First-principles data

## AuBa2As (space group Fm-3m), in the unit cell of Ba2AuSb
r2SCAN meta-GGA results
remark: without LO-TO splitting
top zone-centre optical mode: 78 cm^-1

## ordered CdS0.6Se0.4 (space group I-4m2), +2% uniaxial strain parallel to [001]
HSE06 hybrid DFT results
remark: without LO-TO splitting
top zone-centre optical mode: 285 cm^-1

## Zn3Hg3Se4Te2 (space group Cm), at 2 GPa
Stillinger-Weber (force field) results
remark: without LO-TO splitting
top zone-centre optical mode: 309 cm^-1

## MgCaSrPAs (space group Cmc21)
MACE-MPA-0 (machine-learned potential) results
remark: without LO-TO splitting
top zone-centre optical mode: 296 cm^-1

## Na2KRbSeS (space group Imm2)
r2SCAN meta-GGA results
remark: without LO-TO splitting
top zone-centre optical mode: 229 cm^-1

## brookite TiO2, +0.8% uniaxial strain parallel to [001]
r2SCAN meta-GGA results
remark: without LO-TO splitting
top zone-centre optical mode: 855 cm^-1
observed: unstrained TiO2 (rutile, P42/mnm): highest zone-centre phonon 826 cm⁻¹ (Raman)

## CdMgS2 (space group R3m)
HSE06 hybrid DFT results
remark: without LO-TO splitting
top zone-centre optical mode: 375 cm^-1

## Ca2AuZn2 (space group Immm)
HSE06 hybrid DFT results
remark: without LO-TO splitting
top zone-centre optical mode: 204 cm^-1

## ZnZrMg (space group P4/nmm), +3.6% (001) biaxial strain, out-of-plane dimension fixed
DFT (PBEsol) results
remark: without LO-TO splitting
top zone-centre optical mode: 204 cm^-1

## KNaSeO4 (space group I-4)
SevenNet-0 (machine-learned potential) results
remark: without LO-TO splitting
top zone-centre optical mode: 814 cm^-1

## Ni (space group Pm-3n)
PET-OMat-S (machine-learned potential) results
remark: without LO-TO splitting
top zone-centre optical mode: 401 cm^-1

## cinnabar (HgS), +1.6% (11-20) biaxial strain, out-of-plane dimension fixed
r2SCAN+D3(BJ) results
remark: without LO-TO splitting
top zone-centre optical mode: 346 cm^-1
observed: unstrained HgS (cinnabar, P3121): highest zone-centre phonon 347.6 cm⁻¹ (powder, Raman spectroscopy)

## AlFeGe (space group P4/nmm)
PET-OMat-S (machine-learned potential) results
remark: without LO-TO splitting
top zone-centre optical mode: 345 cm^-1

## HfZrGeS6 (space group P3m1), in the unit cell of ZrTiGeS6
rVV10 results
remark: without LO-TO splitting
top zone-centre optical mode: 367 cm^-1

## In2Sr2O5 (space group P4/mmm)
MACE-MPA-0 (machine-learned potential) results
remark: without LO-TO splitting
top zone-centre optical mode: 670 cm^-1

## GaNbO4 (space group C2/m), +1.5% biaxial strain in the (010) plane
r2SCAN meta-GGA results
remark: without LO-TO splitting
top zone-centre optical mode: 893 cm^-1

## cubic antiperovskite SnSr3O, -1.6% uniaxial strain parallel to [001]
MACE-MPA-0+D3(BJ) (machine-learned potential) results
remark: without LO-TO splitting
top zone-centre optical mode: 263 cm^-1

## LaYSi2 (space group Amm2)
HSE06 hybrid DFT results
remark: without LO-TO splitting
top zone-centre optical mode: 325 cm^-1

## Be2ZnCdSe4 (space group Pm)
r2SCAN meta-GGA results
remark: without LO-TO splitting
top zone-centre optical mode: 524 cm^-1

## SnCu2Cl6 (space group R-3)
DFT-LDA results
remark: without LO-TO splitting
top zone-centre optical mode: 299 cm^-1

## FeCrV2 (space group Fm-3m)
DFT (PBEsol) results
remark: without LO-TO splitting
top zone-centre optical mode: 302 cm^-1

## PtZr (space group Pmma), in the unit cell of TiPt
PET-OMat-S (machine-learned potential) results
remark: without LO-TO splitting
top zone-centre optical mode: 264 cm^-1

## IrKSe2 (space group R-3m)
r2SCAN meta-GGA results
remark: without LO-TO splitting
top zone-centre optical mode: 216 cm^-1

## Ag2Au2La (space group I4/mmm)
PET-OMat-S (machine-learned potential) results
remark: without LO-TO splitting
top zone-centre optical mode: 141 cm^-1